Simulation summary

AgCuAl2 (110) (P4mm, no. 99), 8.0 Å film by r2SCAN meta-GGA → near-Fermi-level density of states (DOS, window half-width ≈ 0.2 eV) 0.355 states/eV per atom
InAlS3 (P63/mmc), neutral Al vacancy, 30-atom cell by DFT-LDA (remark: doubtful) → net spin magnetisation per cell 0.204 μ_B, maximum site-projected spin moment 0.021 μ_B
CrSb2 (Pnnm), (010) surface, 13.8 Å film by DFT (PBEsol) (remark: not the ground state) → surface energy 1.06 J/m^2
GaSe, Ge substituting for Ga in a sheet, 1 in 18 by DFT (PBE) → vacuum work function 4.27 eV
CoAl, film, in (110) orientation,, about 8 Å thick, with Ru for the outermost Al by DFT-LDA → near-Fermi-level density of states (DOS, window half-width ≈ 0.2 eV) 1.335 states/eV per atom, spin polarization near the Fermi level -4.65 %, maximum site-projected spin moment 1.015 μ_B
TiCrSi2 (Imm2), (100) surface, 8.9 Å film by DFT (PBE) (remark: doubtful: it includes the strain energy of another functional's geometry) → surface energy 1.96 J/m^2
α-GaTe by SevenNet-0+D3(BJ) (machine-learned potential) → ΔHf -0.31 eV atom⁻¹ [lab value: formation enthalpy = -78.8 kJ/mol (298 K, calorimetry)]
Ti2HfCN2 (Imm2, no. 44), neutral Hf vacancy defect, 30-atom cell by r2SCAN meta-GGA → near-Fermi-level density of states (DOS, window half-width ≈ 0.4 eV) 0.274 states/eV per atom
CdZnNCl (11-20) (R3m, no. 160), 3.5 Å film by MACE-MPA-0 (machine-learned potential) → surface energy 0.35 J/m^2
Si2Ge3C7 (Cm, no. 8) by DFT (PBEsol) → calculated band gap Eg 0.00 eV
Sn2GeSi3N8 (Pm, no. 6) by DFT (PBE) → average distance from Sn to its 4 nearest neighbors 2.020 Å
ordered Si0.5Ge0.5 (Imm2, no. 44) by r²SCAN+rVV10 → calculated widest DOS gap near the Fermi level EF 0.586 eV, calculated gap between the highest occupied and lowest unoccupied levels 0.586 eV [lab value: Si0.5Ge0.5 (alloy, amorphous): optical gap = 1.45 eV (film, hydrogenated a-Si,Ge:H, about 50 at.% Ge, glow discharge, Tauc plot)]
La2Zn6SnGe2 (Amm2, no. 38) by r2SCAN meta-GGA → average distance from Sn to its 5 nearest neighbors 2.689 Å
ordered Zr0.5Ti0.5O2 (C2/m, no. 12), vanadium-on-Ti substitution, 1 in 6 by HSE03 (remark: doubtful) → calculated widest DOS gap near the Fermi level EF 3.187 eV [lab value: undoped Zr0.5Ti0.5O2 (alloy, Pbcn): band gap = 3.65 eV (diffuse reflectance at room temperature)]
Al8C3Si3 (P1, no. 1), neutral C vacancy defect (site 3 of 3), 28-atom cell by DFT (PBEsol) → average outward relaxation of the first-neighbor shell around the defect -0.054 Å, maximum host-atom displacement 0.661 Å
CdZnSe2 (Pmc21), (010) surface, 21.6 Å film by PET-OMat-S+D3(BJ) (machine-learned potential) → surface energy 0.46 J/m^2
luzonite-type In0.25Ga0.75P by HSE06@PBE → calculated band gap Eg 2.01 eV
SnGe7Se5TeS2 (Pm, no. 6) by rev-vdW-DF2 → me* 0.24 m₀
ordered Cd0.5Zn0.5S (11-20) (P3m1, no. 156), 5.9 Å film by DFT (PBEsol) → EA 3.83 eV
rock-salt AgCl (Fm-3m), (001) surface, 10.9 Å film by r²SCAN+rVV10 → calculated minimum direct band gap 2.644 eV [lab value: bulk AgCl (Fm-3m): smallest direct gap = 5.1 eV (roughly, at an unstated temperature, from the absorption edge)]
Rb2Pd3Se4 (010) (Fddd, no. 70), 8.5 Å film by revPBE → calculated band gap Eg 0.00 eV
TaWS4 (Pmma), sheet, 2 layers by r²SCAN+SOC → vacuum work function 5.99 eV
fluorite-type LaH2 (110), 7.9 Å film by revPBE+D3(BJ) → surface energy 1.20 J/m^2
TlGaGe2Te2 (R3m), sheet, 1 layer by DFT-LDA (remark: doubtful) → vacuum work function 5.03 eV
InVC2 (P63mc, no. 186) by DFT (PBEsol) → stiffness matrix element C33 228.8 GPa, stiffness matrix element C44 34.82 GPa, harmonic mean of the directional hole effective masses 0.703 m₀
InGa2AsSb2 (P3m1) by r2SCAN meta-GGA (remark: doubtful: it includes the strain energy of another functional's geometry) → ΔHf -0.23 eV atom⁻¹
layered hexagonal AlN (P63/mmc), (0001) surface, 18.8 Å film by HSE06@PBE → calculated band gap Eg 4.25 eV [lab value: bulk AlN (wurtzite, P63mc): band gap = 6.2 eV (300 K, direct)]
CsCl-type CsI (Pm-3m), (110) surface, 9.9 Å film by PBE+rVV10L (remark: doubtful: it includes the strain energy of another functional's geometry) → surface energy 0.18 J/m^2
CoNiO4 (P2/m, no. 10), isolated sheet, 3 layers by PBE+D3(BJ) → mean NN distance 1.871 Å, separation of the outermost nuclei along the surface normal 10.68 Å, mean interlayer d-spacing 4.400 Å
Au2Ag7InSn2 (Amm2) by DFT (PBEsol) → calculated band gap Eg 0.00 eV
Ca2AsCl (P3m1), neutral As vacancy, 36-atom cell by DFT-LDA (remark: doubtful: a missing or small moment may come from starting with too little spin, or none) → net spin magnetisation per cell 0.000 μ_B, maximum site-projected spin moment 0.000 μ_B
Th2Zn (I4/mcm, no. 140) by DFT (PBEsol) → mean atomic volume 25.7 Å³/atom [lab value: volume = 27.33 Å³/atom (diffraction)]